Calculated properties

[HSE06] ScNiCu (Cmcm, no. 63): calculated VBM–CBM gap = 0.0 eV
[r2SCAN] ordered In0.2Al0.8Sb (I-4m2, no. 119), (001) plane strained biaxially by -2.4%: calculated VBM–CBM gap = 1.2 eV
[r²SCAN+D4] SC16 AlAs: calculated VBM–CBM gap = 0.8 eV; vs measured: AlAs (F-43m): band gap 2.2 eV (0 K)
[HSE06] KSrRhF6 (P312): calculated VBM–CBM gap = 4.5 eV
[PBE0-1/3] Y2ScInN4 (Pmm2), -3.6% uniaxial strain along [001], other dimensions held: calculated VBM–CBM gap = 3.1 eV
[DSH] Ba4P2ClBr (P2/m): calculated VBM–CBM gap = 2.5 eV
[vdW-DF-C09] Ti4MoIr3 (P4/mmm, no. 123): calculated VBM–CBM gap = 0.0 eV
[r2SCAN] YBiO3 (R-3, no. 148): calculated VBM–CBM gap = 3.1 eV; vs measured: YBiO3 (defective fluorite-type cubic, Fm-3m): smallest direct gap 3.6 eV (film, spectroscopic ellipsometry and optical transmission)
[r²SCAN+D3(BJ)] Hf3Se4Te2 (C2/m, no. 12): calculated VBM–CBM gap = 0.2 eV
[HSE06] Au2MnGeS4 (I-4, no. 82), cell parameters taken from Ag2MnGeS4: calculated VBM–CBM gap = 1.2 eV
[r2SCAN] Sc3CoAl3Sn2 (P-62m, no. 189), cell parameters taken from Sc3CoAl3Ge2: calculated VBM–CBM gap = 0.0 eV
[PBE0] VOsSb (F-43m, no. 216): calculated VBM–CBM gap = 1.8 eV
[HISS+SOC] Y2SiMoO8 (I-4), +2.4% biaxial strain in the (001) plane, other dimensions held: calculated VBM–CBM gap = 4.3 eV
[LDA] KTlI2 (R3m, no. 160): calculated VBM–CBM gap = 2.5 eV
[HSE06] Hf3Fe2Ni (P4/mmm, no. 123): calculated VBM–CBM gap = 0.0 eV
[M06-SX] BeZnGe2N4 (I-4, no. 82): calculated VBM–CBM gap = 4.3 eV
[evGW@r²SCAN] CaAl2S4 (I422, no. 97): calculated VBM–CBM gap = 5.9 eV; vs measured: CaAl2S4 (Fddd): band gap 4.63 eV (single crystal, 300 K, optical energy gap)
[HSE06] Rb4OBrI (I4mm, no. 107), cell parameters taken from K4OBrI: calculated VBM–CBM gap = 1.9 eV
[HISS] SnC2N2Se2 (P-1, no. 2): calculated VBM–CBM gap = 3.1 eV
[HISS] In6P3BiSb2 (P3m1, no. 156): calculated VBM–CBM gap = 0.0 eV
[HSE06@PBE] NaCl (Cmcm, no. 63): calculated VBM–CBM gap = 6.0 eV; vs measured: NaCl (rock-salt, Fm-3m): band gap 8.5 eV (approximate)
[PBEsol] zinc-blende SrO: calculated VBM–CBM gap = 2.4 eV; vs measured: SrO (Fm-3m): band gap 5.77 eV
[HSE06] CdIn4P4Se (R3m, no. 160): calculated VBM–CBM gap = 1.2 eV
[HSE06] W2NiAl3 (R-3m, no. 166), cell parameters taken from Ta2NiAl3: calculated VBM–CBM gap = 0.0 eV
[HSE06] zinc-blende Si0.5Ge0.5, +1% strain applied along the [110] axis: calculated VBM–CBM gap = 1.0 eV; vs measured: Si0.5Ge0.5 (alloy, amorphous): optical gap 1.45 eV (film, hydrogenated a-Si,Ge:H, about 50 at.% Ge, glow discharge, Tauc plot)
[vdW-DF3-opt2] ordered NbZr0.5Ti0.5N2 (P3m1, no. 156): calculated VBM–CBM gap = 0.0 eV
[HSE06] LaInSe3 (P21/m), on the lattice of YInSe3: calculated VBM–CBM gap = 2.4 eV
[HSE06] Mo2Co2PtNi (P4/mmm, no. 123), cell parameters taken from Fe2Co2PtNi: calculated VBM–CBM gap = 0.0 eV
[HISS] Ta3Ge5As (C2): calculated VBM–CBM gap = 0.0 eV
[r2SCAN] LaOBr (P4/nmm, no. 129), 1 GPa: calculated VBM–CBM gap = 4.2 eV; vs measured: LaOBr (P4/nmm) at ambient pressure: optical gap 5.35 eV (powder, diffuse reflectance edge)
[r²SCAN-L] Mo6SiAs (Pm-3): calculated VBM–CBM gap = 0.0 eV
[r²SCAN+rVV10+SOC] KY2NbO6 (C2/m, no. 12): calculated VBM–CBM gap = 4.2 eV